Calculated properties

## mercury zinc selenide Hg3Zn4Se7 (space group R3, #146)
HSE06 results
volume per atom: 25.6 Å³/atom

## Sr2SbAs5 (space group Cm, #8)
SevenNet-l3i5 (machine-learned potential) results
volume per atom: 27.7 Å³/atom

## Pd8NiPt intermetallic (space group Cmmm, #65)
EAM (force field) results
volume per atom: 14.4 Å³/atom

## Pb4Zn2Se3Te3 (space group Cm, #8)
PBEsol results
volume per atom: 29.6 Å³/atom

## Ag6Ga intermetallic (space group C2/m, #12)
MACE-MPA-0 (machine-learned potential) results
volume per atom: 17.8 Å³/atom

## Rb2LiIrO6 (space group Fm-3m)
LDA results
volume per atom: 12.7 Å³/atom

## tungsten oxide WO3 (space group Pnma, #62)
SOGGA11 results
remark: doubtful
volume per atom: 14.0 Å³/atom
experiment: WO3 (P21/c): volume 13.24 Å³/atom (diffraction)

## In3Al2AsSb4 (space group R3m, #160), -2% biaxial strain in the (10-10) plane
PBEsol results
volume per atom: 30.3 Å³/atom

## LaAgZnGa2 intermetallic (space group I-4m2, #119)
HSE06 results
volume per atom: 20.6 Å³/atom

## mercury bismuth antimonide HgBiSb (space group P3m1, #156)
r2SCAN results
volume per atom: 31.8 Å³/atom

## Al2PN (space group P4/mmm, #123)
TM results
volume per atom: 12.3 Å³/atom

## Hf2Cu intermetallic (space group P4/mmm, #123)
r2SCAN results
volume per atom: 18.5 Å³/atom
experiment: Hf2Cu (I4/mmm): volume 18.64 Å³/atom (diffraction)

## scandium indium sulfide ScInS2 (space group R3m, #160)
PBEsol results
volume per atom: 21.5 Å³/atom

## In4Se3S (space group R3m)
r2SCAN+D3(BJ)-ATM results
volume per atom: 28.9 Å³/atom

## Zn2SSe (space group Cm, #8)
PET-OMat-S (machine-learned potential) results
volume per atom: 21.9 Å³/atom

## wolframite-type ZnMoO4
PET-OMat-S (machine-learned potential) results
volume per atom: 11.3 Å³/atom
experiment: ZnMoO4 (P-1): volume 14.27 Å³/atom (diffraction)

## Cd3Hg2STe4 (space group Imm2, #44)
Stillinger-Weber (force field) results
volume per atom: 31.9 Å³/atom

## ScNb2B6 (space group P6/mmm)
PET-OMAD-S (machine-learned potential) results
volume per atom: 9.2 Å³/atom

## rubidium potassium hydride Rb4KH5 (space group R-3m, #166), -3% biaxial strain in the (0001) plane
BEEF-vdW results
volume per atom: 26.4 Å³/atom

## Y3RuZn2 (space group P4/mmm)
BEEF-vdW results
volume per atom: 22.0 Å³/atom

## Y2ZnIn intermetallic (space group P4/mmm, #123), -1.2% uniaxial strain along [001]
HSE06 results
volume per atom: 24.6 Å³/atom

## Pd2PtCu intermetallic (space group P4/mmm, #123)
EAM (force field) results
volume per atom: 14.1 Å³/atom

## titanium tantalum niobium carbide TiTa2Nb3C3 (space group R3, #146)
r2SCAN+SOC results
volume per atom: 13.8 Å³/atom

## PdAg intermetallic (space group Pmmn, #59)
r2SCAN-L results
volume per atom: 16.4 Å³/atom

## BaCuAs (space group P-6m2)
PBEsol results
volume per atom: 24.1 Å³/atom

## molybdenum nitride MoN (space group P6_3/mmc, #194), +0.75% uniaxial strain along [0001]
BEEF-vdW results
volume per atom: 10.2 Å³/atom
experiment: unstrained MoN (P63mc): volume 10.01 Å³/atom (diffraction)

## magnesium hafnium nitride MgHfN2 (space group R-3m, #166), at 10 GPa
SCAN0 results
volume per atom: 10.5 Å³/atom

## Ag2CdSiS4 (space group Pmn21)
PET-OMAD-S+D3(BJ) (machine-learned potential) results
volume per atom: 20.8 Å³/atom

## cesium lithium iodide Cs3Li2I5 (space group Imm2, #44)
AM05 results
remark: doubtful: it relaxed to a cell whose proportions differ from the given one's by over 8%
volume per atom: 42.7 Å³/atom

## Al2BP2As (space group I-4m2, #119), -1% uniaxial strain along [100]
r2SCAN results
volume per atom: 18.0 Å³/atom

## TiPt2S3Se3 (space group P3m1), -1.5% biaxial strain in the (0001) plane
optB88-vdW results
volume per atom: 21.1 Å³/atom

## potassium lanthanum indium bromide KLaIn2Br6 (space group R3, #146)
r2SCAN results
volume per atom: 40.1 Å³/atom